Task: estimate the HSE06 result for a (010)-oriented MgAgCl3 surface (No. 11) (film thickness 13.0 Å).
Answer: calculated band gap 4.38 eV

Task: estimate the HSE06 result for Sn_Ga in a sheet of GaAlSe3 (1-in-6 replacement).
Answer: calculated widest gap near the Fermi level 1.327 eV, calculated gap between filled and empty levels 0.907 eV, net spin moment of the cell 1 μB and largest spin moment on one atom 0.192 μB

Q: What does TM give for neutral Vac_Al in MgZr3Pt2PdAl2 (No. 8) (27 atoms/cell)?
A: The density of states within about 0.4 eV of the Fermi level is 0.636 states/eV per atom.

Task: estimate the HSE06 result for Mo3RuC2N2 (No. 164).
Answer: density of states within about 0.4 eV of the Fermi level 0.400 states/eV per atom

Q: What does optPBE-vdW give for neutral Vac_Zn (site 4 of 7) in CdZn7S6Se2 (No. 156) (48 atoms/cell) (remark: doubtful: the moment doesn't fit the electron count, so bands are partly filled on this k-mesh)?
A: The net spin moment of the cell is 0.733 μB and the largest spin moment on one atom is 0.075 μB.

Q: What does OFR2 give for neutral Vac_Ti in C49 titanium disilicide (30 atoms/cell)?
A: The density of states within about 0.4 eV of the Fermi level is 0.284 states/eV per atom.

Task: estimate the PBEsol result for neutral Vac_Nb in SrNb6Sn6 (No. 191) (pure-element reservoirs, 26-atom supercell).
Answer: defect formation energy 2.24 eV

Q: What does HSE06 give for CuIn2Sn2 (C2/c)?
A: The density of states within about 0.4 eV of the Fermi level is 0.367 states/eV per atom.

Task: estimate the HSE06+D3(BJ) result for a neutral S vacancy in Se2S (P21) (48-atom cell).
Answer: calculated widest gap near the Fermi level 1.531 eV and calculated gap between filled and empty levels 1.531 eV

Q: What does PBEsol give for a nanosheet of Hf2ZrTiTe8?
A: The work function is 4.84 eV.

Q: What does r2SCAN+D3(BJ) give for a neutral Te vacancy (site 5 of 5) in Zr3SeTe5 (P3m1) (36-atom cell, from the pure elements)?
A: The defect formation energy is 3.30 eV.

Q: What does r²SCAN give for a neutral Si vacancy in TiSiC2 (P-4m2) (32-atom cell) (remark: doubtful: the moment doesn't fit the electron count, so bands are partly filled on this k-mesh)?
A: The net spin moment of the cell is 2.667 μB and the largest spin moment on one atom is 0.314 μB.

Q: What does BEEF-vdW give for a film with its surfaces parallel to the (101) planes of GdCo2B2 (approx. thickness 10 Å, Pt instead of the outermost Co)?
A: The work function is 5.25 eV.

Q: What does AM05 give for B7N5P2 (No. 160)?
A: The density of states within about 0.4 eV of the Fermi level is 0.059 states/eV per atom.

Q: What does rev-vdW-DF2 give for Bi_Pt (site 3 of 4) in SnPt4S7Se3 (No. 156) (1-in-12 replacement)?
A: The density of states within about 0.4 eV of the Fermi level is 0.182 states/eV per atom.

Task: estimate the PET-OMAD-S (machine-learned potential) result for Ru4Rh5 (I4/mmm).
Answer: shear modulus (Hill average) 191.8 GPa, Young's modulus (Hill average) 471.9 GPa, elastic constant C11 558.6 GPa, elastic constant C12 131.6 GPa, elastic constant C13 184.7 GPa and elastic constant C33 503.8 GPa

Task: estimate the HSE06 result for neutral Vac_Rb in Rb2MgCdF6 (No. 123) (40 atoms/cell).
Answer: calculated widest gap near the Fermi level 6.387 eV, calculated gap between filled and empty levels 0.000 eV and largest spin moment on one atom 0.113 μB

Task: estimate the HSE06 result for neutral Vac_Mn in Hf2MnIr (No. 225) (pure-element reservoirs, 32-atom supercell) (remark: doubtful: it includes the strain energy of another functional's geometry).
Answer: defect formation energy -0.32 eV

Task: estimate the PBEsol result for In substituting for Si in Hf2Si (I4/mcm) (1 in 8).
Answer: density of states within about 0.4 eV of the Fermi level 0.548 states/eV per atom

Task: estimate the r²SCAN result for Mo3Ni (No. 223).
Answer: density of states within about 0.4 eV of the Fermi level 1.063 states/eV per atom, shear modulus (Hill average) 111.0 GPa, Young's modulus (Hill average) 292.1 GPa, elastic constant C11 497.3 GPa, elastic constant C12 147.2 GPa and elastic constant C44 81.15 GPa

Task: estimate the LDA result for Hg_Sb (3-fold site) in stibnite diantimony trisulfide (No. 62) (1-in-16 replacement) (remark: doubtful).
Answer: net spin moment of the cell 0.001 μB and largest spin moment on one atom 0.000 μB

Q: What does rev-vdW-DF2 give for the (0001) surface of BaPb3 (R-3m) (22.9 Å film)?
A: The density of states within about 0.2 eV of the Fermi level is 0.501 states/eV per atom.

Q: What does HSE06 give for a (11-20)-oriented LiBeAs surface (No. 186) (film thickness 3.8 Å)?
A: The calculated band gap is 1.71 eV.

Q: What does PBEsol give for a neutral Mg vacancy (site 2 of 5) in Mg5Zn3O8 (P3m1) (48-atom cell, from the pure elements) (remark: doubtful)?
A: The defect formation energy is 8.15 eV.

Task: estimate the r²SCAN result for neutral Ta_Co (site 3 of 3) in TaMoCo4 (No. 12) (36 atoms/cell) (remark: doubtful: the result may have an error that comes from the set-up or the analysis).
Answer: mean outward shift of the defect site's first shell of neighbours 0.081 Å

Q: What does HSE06 give for Nb_V (next to 4 Al, 1 Mn and 9 V) in V4MnAl (No. 123) (1-in-16 replacement)?
A: The density of states within about 0.4 eV of the Fermi level is 0.713 states/eV per atom.

Task: estimate the LDA result for ordered Ta0.5Nb0.5S2 (No. 109).
Answer: calculated band gap 0.00 eV

Q: What does r²SCAN give for a (100)-oriented RbO4Br surface (No. 62) (film thickness 4.7 Å)?
A: The ionization potential is 7.89 eV.

Task: estimate the r2SCAN+SOC result for neutral Pd_In (next to 6 In, 6 Pd and 1 Pt) in PtPd3In4 (No. 146) (pure-element reservoirs, 32-atom supercell) (remark: doubtful).
Answer: defect formation energy 1.22 eV

In experiments on Al2O3 (phase not stated), the mean surface energy is 0.905 J/m² (polycrystal).
Q: What does HSE06 give for a (010) slab of aluminum(III) oxide (Al2O3) (No. 14) (film thickness 18.0 Å)?
A: The surface energy is 1.21 J/m².

In experiments on bulk TlHgCl3 (Pnma), the band gap is 2.74 eV (single crystal, 292 K, optical absorption edge).
Task: estimate the HSE06 result for a (001)-oriented TlHgCl3 surface (No. 62) (film thickness 13.9 Å).
Answer: calculated band gap 3.83 eV

Task: estimate the LDA result for a (001)-oriented WCr surface (No. 74) (film thickness 8.5 Å) (remark: doubtful: it includes the strain energy of another functional's geometry).
Answer: surface energy 3.52 J/m²